Computed values

1. Ba₅SrS₂Se₄ in C2/m: HISS K_0 43 GPa
2. LaLuO3 in P-6m2: PET-OMat-S+D3(BJ) (machine-learned potential) K_0 108 GPa
3. cubic ZrO2 in Fm-3m: DFT (LDA) volume per atom 10.6 Å^3/atom [experimental value: volume = 10.99 Å³/atom (diffraction)]
4. PtGe₂ (platinum digermanide) in Pnnm, under biaxial strain of +2% in the (001) plane: DFT (r2SCAN) DOS within ~0.2 eV of E_F 0.359 states/eV per atom, average in-plane stress (σ_xx + σ_yy)/2 (tensile > 0) 5.080 GPa